DFT results

* lutetium niobate (P2/c): r²SCAN highest zone-centre vibration of the computed cell 806.7 cm⁻¹
* tetragonal perovskite potassium niobate: GGA-PBEsol (remark: without LO-TO splitting) highest zone-center phonon 587 cm⁻¹; vs measured: KNbO3 (orthorhombic perovskite, Amm2): highest zone-centre phonon 602 cm⁻¹ (ceramic, 300 K, Raman scattering)
* 3R-tungsten disulfide, biaxial ε_∥ = -2.4%, (0001) plane: rev-vdW-DF2 calculated band gap 1.1 eV; vs measured: unstrained WS2 (3R, R3m): optical gap 2.07 eV
* BaNbSbO₆ (Cm): GW (G0W0@PBEsol) calculated band gap 4.9 eV
* trigonal selenium (P3₁21), biaxially strained by -2.25% in the (10-10) plane, cell otherwise fixed: vdW-DF2 lowest optical phonon at the zone centre (negative if imaginary) 101.4 cm⁻¹
* TiV₂RuN₂ (Imm2): SevenNet-0 (machine-learned potential) bulk modulus 182 GPa
* Co₃In₂Ge₂ (Immm): PET-OMat-S (machine-learned potential) formation energy 0.0 eV per atom
* NaAg₂ScCl₆ (R3): RS-DDH calculated band gap 5.5 eV
* W₂NbAl (P4₂/mmc): GGA-PBEsol (remark: doubtful) density of states within about 0.2 eV of the Fermi level 0.516 states/eV per atom
* Be2CuAlTe4 (I-42m), at 1.5 GPa: DFT-LDA calculated band gap 1.4 eV
* InGa₃Sb₂As₂ (R3m): PET-OMat-S (machine-learned potential) shear modulus (Hill average) 28.04 GPa, Young's modulus (Hill average) 70.38 GPa, elastic constant C11 90.25 GPa, elastic constant C12 29.76 GPa, elastic constant C13 23.02 GPa, elastic constant C33 99.03 GPa
* HfIn₃N₄ (Pm-3m), biaxially strained by +1.6% in the (110) plane, cell otherwise fixed: TPSS density of states within about 0.2 eV of the Fermi level 0.275 states/eV per atom, energy relative to the unstrained cell 6.748 meV/atom, mean in-plane stress, positive in tension 5.897 GPa
* Sn₃Pb₂Si₃ (Amm2), P = 1 GPa: r2SCAN+rVV10+SOC calculated band gap 0.0 eV
* Ga5P2As2Sb (Imm2): r2SCAN0+SOC calculated smallest direct gap 2.058 eV
* MgTaRh₂ (P4/mmm): PET-OMAD-S (machine-learned potential) volume 15 Å³ per atom
* Zr2Si (I4/mcm): optB88-vdW density of states within about 0.4 eV of the Fermi level 0.605 states/eV per atom
* HfZrVN₃ (P-6m2): HSE (remark: doubtful: it includes the strain energy of another functional's geometry) formation energy -1.4 eV per atom
* CaTi2Ir2 (I4/mmm), at 5 GPa: r²SCAN lattice constant a 4.173 Å, lattice constant c 10.76 Å, density 9.225 g/cm³, mean distance to the nearest neighbour 2.656 Å, shortest distance from Ti to its first shell of neighbours 2.516 Å, longest distance from Ti to its first shell of neighbours 2.516 Å
* Li2AcAlTeSe2S (P1): GGA-PBEsol static dielectric constant 15
* VIrCo (P6₃/mmc), biaxially strained by +1.5% in the (0001) plane, cell otherwise fixed: HSE lowest optical phonon at the zone centre (negative if imaginary) 115.5 cm⁻¹
* chalcopyrite copper gallium diselenide (I-42d), -1.6% axial strain in the [100] direction: r²SCAN volume 22 Å³ per atom; vs measured: unstrained CuGaSe2 (I-42d): volume 21.76 Å³/atom (293 K, diffraction)
* In₂Ga₃AsSb₄ (Imm2): GGA-PBEsol shear modulus (Hill average) 26.22 GPa, Young's modulus (Hill average) 66.92 GPa, Poisson's ratio (Hill average) 0.276, Vickers hardness (empirical estimate) 3.959 GPa, longitudinal speed of sound in a polycrystal 3.889 km/s, transverse speed of sound in a polycrystal 2.162 km/s
* V₂Pd (P4/nmm), P = 2 GPa: r²SCAN lattice constant a 2.961 Å, lattice constant c 9.349 Å, density 8.439 g/cm³, mean distance to the nearest neighbour 2.561 Å
* Ti₂NbAl₃ (P-3m1): DFT-LDA calculated band gap 0.0 eV